Simulation summary

* GdBO3 (gadolinium borate) in P21/m: r2SCAN volume 11.5 Å³ per atom [observed: GdBO3 (P63/mmc): volume = 12.60 Å³/atom (diffraction)]
* Y4Ir7Si6 in Im-3m: PBE volume 16.7 Å³ per atom
* calcite-type aluminum orthoborate: PBE0 volume 7.9 Å³ per atom [observed: volume = 7.91 Å³/atom (diffraction)]
* CaMg3(CO3)4 in R32: PBE volume 10.5 Å³ per atom [observed: volume = 10.20 Å³/atom (diffraction)]
* BC8N in P3m1: r²SCAN+rVV10 volume 8.7 Å³ per atom
* K3GdF6 in P21/m: r²SCAN+rVV10 volume 15.8 Å³ per atom
* Au8Be in P-3m1, spin polarization neglected: r2SCAN volume 17.4 Å³ per atom
* TbCuGe in P63/mmc, spin polarization neglected: r2SCAN volume 19.1 Å³ per atom
* Tl2WCl6 in P4/mnc: r²SCAN+U+rVV10 volume 26.2 Å³ per atom
* PdSnF8 in P-1, spin polarization neglected: r2SCAN volume 12.8 Å³ per atom
* CeFe2P2 in I4/mmm: r²SCAN+rVV10 volume 14.6 Å³ per atom
* Cr2S3 (chromium sesquisulfide) in R-3c: HSE06 volume 17.1 Å³ per atom
* NaErS2 in R-3m: r2SCAN volume 22.0 Å³ per atom [observed: volume = 22.11 Å³/atom (293 K, diffraction)]
* La3(CN2)4I in P21/m: r²SCAN+rVV10 volume 15.9 Å³ per atom
* Fe2CoPtN in P4/mmm: r2SCAN volume 11.3 Å³ per atom
* CaCuSc(CN2)3 in P63: r²SCANh volume 13.1 Å³ per atom